r2SCAN gives BaIn2Pb6 (Immm) a volume per atom of 32.4 Å³/atom. r2SCAN+U predicts that MgFe2Mo2O8Cl2 (C2/m) has a volume per atom of 16.7 Å³/atom. r2SCAN gives MgAg2In (Fm-3m) a volume per atom of 18.7 Å³/atom. r2SCAN predicts that Ca2CdZnS4 (I-42m) has a volume per atom of 26.3 Å³/atom. r2SCAN+rVV10 gives Cu2ZnSiTe2S2 (C2) a volume per atom of 21.6 Å³/atom. r2SCAN gives α-CsCl (Pm-3m) a volume per atom of 35.7 Å³/atom. Experimentally, it has a volume of 35.04 Å³/atom (diffraction). r2SCAN predicts that ScIn3S6 (I41/amd) has a volume per atom of 23.7 Å³/atom. r2SCAN predicts that IrSb6O12 (R-3) has a volume per atom of 15.9 Å³/atom. r2SCAN+rVV10 predicts that MgSb4Te7 (P-3m1) has a volume per atom of 31.8 Å³/atom. r2SCAN gives LaSiO (P4/nmm) a volume per atom of 20.7 Å³/atom. r2SCAN predicts that Sr3UN4 (Fmm2) has a volume per atom of 17.6 Å³/atom. r2SCAN predicts that Y4CoCu3 (Pm) has a volume per atom of 21.2 Å³/atom.